Calculated properties

DFT (PBEsol) predicts that Cu2CdSnSe4 [Pmm2] (+3% shear strain between [001] and [010]) has a theoretical band gap of 0.00 eV. Experiment gives unstrained Cu2CdSnSe4 (I-42m) a band gap of 0.9 eV.

r2SCAN meta-GGA predicts that WSi<sub>2</sub> [Pnma, orthorhombic] (+0.8% equibiaxial strain in (001)) has a volume of 14.3 Å³/atom. In experiments on unstrained WSi2 (I4/mmm), the volume is 13.48 Å³/atom (diffraction).

r2SCAN meta-GGA predicts that Ba<sub>4</sub>BiTe<sub>2</sub>I [I4/mmm, tetragonal] has an elastic constant C13 of 8.06 GPa, an elastic constant C33 of 57.86 GPa, an elastic constant C44 of 10.11 GPa, a Poisson's ratio (Hill average) of 0.255, a longitudinal speed of sound in a polycrystal of 3.018 km/s and a transverse speed of sound in a polycrystal of 1.732 km/s.

BLYP gives NbIr [P2/m, monoclinic] a density of states within about 0.2 eV of the Fermi level of 0.984 states/eV per atom.

HSE06 hybrid DFT predicts that Pb<sub>2</sub>SnMgTe<sub>4</sub> [R-3m, rhombohedral] has a theoretical band gap of 0.73 eV.

WC predicts that SrAuO2 [C2/m] (-0.5% uniaxial strain along [010]) (remark: doubtful) has a hole mass (harmonic mean over directions) of 1.397 m_e.

DFT (PBEsol) predicts that Co4Ru3Al [Cm] has a volume of 11.8 Å³/atom.

GFN1-xTB (tight binding) predicts that In2PAs [P3m1] has an elastic constant C44 of 14.98 GPa, a Poisson's ratio (Hill average) of 0.354, a Vickers hardness (empirical estimate) of 2.954 GPa, a longitudinal speed of sound in a polycrystal of 4.117 km/s, a transverse speed of sound in a polycrystal of 1.956 km/s and an elastic Debye temperature of 217.7 K.

PET-OMat-S (machine-learned potential) gives Hf<sub>3</sub>CoO [Cmcm, orthorhombic] a shear modulus (Hill average) of 74.80 GPa, a Young's modulus (Hill average) of 190.8 GPa, a Poisson's ratio (Hill average) of 0.275, a longitudinal speed of sound in a polycrystal of 4.326 km/s, a transverse speed of sound in a polycrystal of 2.409 km/s and an elastic Debye temperature of 318.8 K.

r2SCAN meta-GGA predicts that Cd<sub>4</sub>HfGeO<sub>8</sub> [C2/m, monoclinic] has a mean electron effective mass of 0.24 m_e.

HSE06 hybrid DFT gives Co<sub>3</sub>NiSe<sub>4</sub>S<sub>4</sub> [C2/m, monoclinic] (remark: doubtful: it includes the strain energy of another functional's geometry) a formation energy of -0.28 eV/atom.

HSE06 hybrid DFT predicts that Hf<sub>6</sub>ZrTiN<sub>2</sub> [P4/mmm, tetragonal] has a theoretical band gap of 0.00 eV.